## rock salt lanthanum monotelluride (space group Fm-3m)
AM05 results
theoretical bandgap energy: 0.00 eV
experiment: band gap = 0 eV (NaCl type, a metal, no gap)

## CaF2 (space group Fm-3m)
PBE results
theoretical bandgap energy: 7.33 eV
experiment: band gap = 12.2 eV (fluorite, low temperature)

## Hf2Ge (space group I4/mcm), +0.75% biaxial strain in the (001) plane
r²SCAN results
theoretical bandgap energy: 0.00 eV
experiment: unstrained Hf2Ge (I4/mcm): band gap = 0 eV (metallic, no gap)

## RuAl2 (space group Fddd)
r²SCAN results
theoretical bandgap energy: 0.15 eV
experiment: band gap = 0.3 eV (polycrystal, 95% dense, Arrhenius fit of resistivity above 500 K)

## SnSc<sub>3</sub>C (space group Pm-3m)
vdW-DF2 results
theoretical bandgap energy: 0.00 eV

## wurtzite boron nitride, -3.6% biaxial strain in (10-10), no Poisson relaxation
LDA results
theoretical bandgap energy: 4.74 eV
experiment: unstrained BN (hexagonal, P63/mmc): band gap = 6.4 eV (approximate)

## ordered Cd<sub>0.5</sub>Hg<sub>0.5</sub>S (space group P-4m2)
HSE06@PBE results
theoretical bandgap energy: 1.19 eV

## B4 magnesium sulfide
HSE06 results
theoretical bandgap energy: 4.55 eV

## NaNO<sub>2</sub> (sodium nitrite) (space group Imm2), (010) biaxial strain, ε = -0.5%
GLLB-SC results
theoretical bandgap energy: 4.48 eV
experiment: unstrained NaNO2 (Imm2): optical gap = 3.14 eV (single crystal, 298 K, approximate, optical absorption edge)

## B4 magnesium oxide
GW (G0W0@PBE) results
theoretical bandgap energy: 5.67 eV
experiment: MgO (magnesia, Fm-3m): band gap = 7.8 eV

## HgK<sub>2</sub>O<sub>2</sub> (space group I4/mmm)
PBE0@PBE results
theoretical bandgap energy: 4.41 eV

## α-lithium gallate (space group R-3m)
GW (G0W0@PBE) results
theoretical bandgap energy: 6.12 eV
experiment: LiGaO2 (orthorhombic, Pna21): band gap = 5.6 eV

## NaTlSe2 (space group R-3m)
r²SCAN results
theoretical bandgap energy: 0.41 eV

## CdSnSe2 (space group P-4m2), on the lattice of CdZnSe2
PBEsol results
theoretical bandgap energy: 0.00 eV

## cubic barium stannate (space group Pm-3m), at 10 GPa
GW (G0W0@PBE) results
theoretical bandgap energy: 3.15 eV
experiment: BaSnO3 (cubic perovskite, Pm-3m) at ambient pressure: band gap = 2.99 eV (single crystal, 300 K, optical absorption)

## anti-CdI2-type silver subfluoride, -1% [1-100] uniaxial strain
PBEsol results
theoretical bandgap energy: 0.00 eV
experiment: unstrained Ag2F (P-3m1): band gap = 0 eV (a metal, no gap)